Computed values

compound	space group	theory	remark	result	expt.
Tl2Se	P31m	HSE06+D3	-	calculated lowest direct bandgap 1.35 eV; ρ_calc 9.11 g/cm3	Tl2Se (tetragonal, P4/n): density 9.05 g/cm³
Cd2Sc2O5	C2/m	DFT-r2SCAN	-	calculated lowest direct bandgap 1.59 eV	-
CaAlO(AsO4)	C2/c	DFT-HSE06	-	calculated lowest direct bandgap 5.03 eV	-
CoGe2Se6	C2/m	r²SCAN+rVV10	-	calculated lowest direct bandgap 0.50 eV	-
Fe3TcO8	C2, No. 5	DFT-HSE06	-	calculated lowest direct bandgap 1.42 eV	-
LaYCrO6	C2	DFT-r2SCAN	-	calculated lowest direct bandgap 2.13 eV	-
CuMn2AlTe4	I-42m	DFT-HSE06	-	calculated lowest direct bandgap 2.52 eV; calculated band gap including spin-orbit coupling 2.29 eV	-
LiSm2YTe5	P2/c, No. 13	DFT-r2SCAN	4f levels left out	calculated lowest direct bandgap 0.90 eV	-
boron nitride (BN)	P6_3mc, No. 186	HSE06+D3	-	calculated lowest direct bandgap 9.22 eV; ρ_calc 3.59 g/cm3; decomposition energy (negative if stable) 8 meV/atom	BN (hexagonal (layered), P63/mmc): smallest direct gap 6.42 eV (film, 300 K, photocurrent excitation spectroscopy); BN (phase not stated): density 2.27 g/cm³ (theoretical full density, non-cubic form)
CaAs2Se4	R-3m	DFT-r2SCAN	-	calculated lowest direct bandgap 1.08 eV	-
germanium(IV) sulfide (GeS2)	I4_1, No. 80	DFT-HSE06	-	calculated lowest direct bandgap 3.87 eV; ρ_calc 1.25 g/cm3	GeS2 (orthorhombic, Fdd2): density 3.01 g/cm³ (298 K)
Hf2TeO6	P2_1/c, No. 14	r²SCAN+rVV10	-	calculated lowest direct bandgap 3.40 eV	-